* Ni3IrCo4 (C222, #21): r2SCAN+rVV10 volume 11.1 Å³/atom
* K2MgSiTe4 (I-4, #82): rMGGAC calculated band gap 2.35 eV
* CaLaPrZn (I4/mmm, #139): GGA-PBEsol volume 31.0 Å³/atom
* VCrRu2 (P4/mmm, #123): LDA density of states within about 0.4 eV of the Fermi level 1.257 states/eV per atom, spin polarisation near the Fermi level 38.88 %, largest spin moment on one atom 1.971 μB
* TiCrRu2Ir4 (P4/mmm, #123): PET-OMat-S (machine-learned potential) bulk modulus 275 GPa
* Rb2ICl (Amm2): r2SCAN+rVV10 volume 41.5 Å³/atom
* B5Bi2As2Sb (R3m, #160), -1% isotropic strain within the (0001) plane: GGA-PBEsol volume 16.7 Å³/atom
* CsCaIrH6 (F-43m, #216): rev-vdW-DF2 lowest optical phonon at the zone centre (negative if imaginary) 52.39 cm⁻¹
* Ta2NbIn (P4/mmm): GGA-PBEsol density of states within about 0.2 eV of the Fermi level 0.560 states/eV per atom, shear modulus (Hill average) 74.66 GPa, Young's modulus (Hill average) 194.3 GPa, elastic constant C11 249.2 GPa, elastic constant C12 141.9 GPa, elastic constant C13 122.6 GPa
* Nb2Pd (I4/mcm, #140): WC volume 17.2 Å³/atom
* B20 NiSi (P2_13, #198), uniaxially strained by +2.4% along [001]: GGA-PBEsol lowest optical phonon at the zone centre (negative if imaginary) 93.78 cm⁻¹
* KNi2Se2 (I4/mmm, #139), at a pressure of 8 GPa: r²SCAN calculated band gap 0.00 eV; vs measured: KNi2Se2 (I4/mmm) at ambient pressure: band gap 0 eV (metallic, no gap)
* KBrCl2 (R-3m, #166): HSE calculated band gap 3.78 eV
* Ca2AsPS6 (R3, #146): HSE06+D3(BJ) calculated band gap 3.31 eV
* Sc3As2S (P-3m1, #164): LDA calculated band gap 0.00 eV
* Sb4AlP4As (I-4m2), on the lattice of In4AlP4As: GGA-PBEsol lowest optical phonon at the zone centre (negative if imaginary) -85.15 cm⁻¹
* Pb4S2SeTe (P4mm): MS-PBEl volume 30.1 Å³/atom
* Ni2In3 (P-3m1), -0.8% uniaxial strain along [11-20]: MACE-MPA-0 (machine-learned potential) (remark: without LO-TO splitting) highest zone-center phonon frequency 190 cm-1
* CaSnS2 (P4/mmm): LDA (remark: doubtful) energy relative to the P21/m structure -21.58 meV/atom
* Cu2GeS3 (Imm2, #44): r²SCAN volume 18.3 Å³/atom
* CoCu7 (Fmmm, #69): EAM (force field) bulk modulus 134 GPa
* CaGaH5 (P2_1, #4), biaxially strained by +3% in the (001) plane, cell otherwise fixed: SevenNet-l3i5 (machine-learned potential) (remark: doubtful: it relaxed to a cell whose proportions differ from the given one's by over 8%) mean in-plane stress, positive in tension 2.232 GPa
* RuPt3 (Cmmm, #65): HSE formation energy 0.09 eV/atom
* 3C-AlN, uniaxially strained by +0.75% along [111]: GGA-PBEsol lowest optical phonon at the zone centre (negative if imaginary) 643.0 cm⁻¹, mean lattice thermal conductivity at 300 K 273.8 W/(m K), lattice thermal conductivity across the c axis at 300 K 275.4 W/(m K), lattice thermal conductivity along the c axis at 300 K 270.5 W/(m K), mean lattice thermal conductivity at 300 K with a single isotope of each element 274.3 W/(m K); vs measured: unstrained AlN (P63mc): thermal conductivity 170 W/(m K) (manufacturer's data), thermal conductivity 260 W/(m K) (ceramic, >99.8% purity), thermal conductivity 285 W/(m K) (300 K)
* Nb4S7Se (Cm, #8): rVV10 lowest optical phonon at the zone centre (negative if imaginary) 18.07 cm⁻¹
* Ba2HfS4 (I4/mmm, #139): HLE16 onset of strong absorption (10 per μm) 2.421 eV, reflectance at 589 nm 24.10 %, refractive index at 589 nm 2.921, extinction coefficient at 589 nm 0.135, refractive index at 193 nm 2.073, extinction coefficient at 193 nm 1.688
* KRbAuBr3Cl (Pm, #6): GGA-PBEsol density of states within about 0.2 eV of the Fermi level 0.382 states/eV per atom
* In3Al2P2As3 (Imm2, #44): LAK hole mass (harmonic mean over directions) 0.260 m_e
* ScGa2AlN4 (I-4, #82): GGA-PBEsol elastic constant C13 150.9 GPa, elastic constant C33 233.0 GPa, elastic constant C44 107.6 GPa, Poisson's ratio (Hill average) 0.318, longitudinal speed of sound in a polycrystal 7.673 km/s, transverse speed of sound in a polycrystal 3.967 km/s
* SrTiO3 (R3c): r2SCAN+D3(BJ) formation energy -3.51 eV/atom; vs measured: SrTiO3 (Pm-3m): formation enthalpy -398.9 kcal/mol
* CuZnHgBS4 (I-4): r2SCAN0 volume 17.8 Å³/atom
* CaLaPdZn (Amm2, #38): MACE-MPA-0 (machine-learned potential) lowest optical phonon at the zone centre (negative if imaginary) 71.55 cm⁻¹